Compound & Symmetry & Functional & Result & measured \\
\hline
GaLaCaO$_{4}$ & Pnma, No. 62 & r²SCAN & average linear thermal expansion coefficient at 1300 K 8.2 ppm/K & - \\
Lu$_{2}$O$_{3}$ & Ia-3, No. 206 & r²SCAN & average linear thermal expansion coefficient at 1000 K 7.7 ppm/K; average linear thermal expansion coefficient at 1300 K 7.7 ppm/K & - \\
L10 CuNi & - & r²SCAN & average linear thermal expansion coefficient at 100 K 7.6 ppm/K; average linear thermal expansion coefficient at 200 K 11.8 ppm/K; average linear thermal expansion coefficient at 300 K 13.0 ppm/K; average linear thermal expansion coefficient at 400 K 13.5 ppm/K; average linear thermal expansion coefficient at 500 K 13.8 ppm/K; average linear thermal expansion coefficient at 700 K 14.2 ppm/K & - \\
Pd$_{2}$La$_{2}$O$_{5}$ & P4$_{2}$/m, No. 84 & r²SCAN & average linear thermal expansion coefficient at 1000 K 10.2 ppm/K; average linear thermal expansion coefficient at 1300 K 10.3 ppm/K & - \\
Ba2TiO4 & P21/c & r²SCAN & average linear thermal expansion coefficient at 100 K 8.2 ppm/K; average linear thermal expansion coefficient at 200 K 10.5 ppm/K; average linear thermal expansion coefficient at 300 K 11.4 ppm/K; average linear thermal expansion coefficient at 400 K 11.9 ppm/K; average linear thermal expansion coefficient at 500 K 12.1 ppm/K; average linear thermal expansion coefficient at 700 K 12.4 ppm/K & - \\
CuAu-ordered In$_{0.5}$Ga$_{0.5}$P & - & r²SCAN & average linear thermal expansion coefficient at 100 K 1.5 ppm/K; average linear thermal expansion coefficient at 200 K 4.2 ppm/K; average linear thermal expansion coefficient at 300 K 5.3 ppm/K; average linear thermal expansion coefficient at 400 K 5.7 ppm/K; average linear thermal expansion coefficient at 500 K 5.9 ppm/K; average linear thermal expansion coefficient at 700 K 6.1 ppm/K & - \\
cuprite (Cu$_{2}$O) & - & r²SCAN & average linear thermal expansion coefficient at 100 K -3.3 ppm/K; average linear thermal expansion coefficient at 200 K -2.0 ppm/K; average linear thermal expansion coefficient at 300 K -0.7 ppm/K; average linear thermal expansion coefficient at 400 K 0.1 ppm/K; average linear thermal expansion coefficient at 500 K 0.6 ppm/K; average linear thermal expansion coefficient at 700 K 1.0 ppm/K & linear thermal expansion coefficient = 0.23 10⁻⁶/K (283 K) \\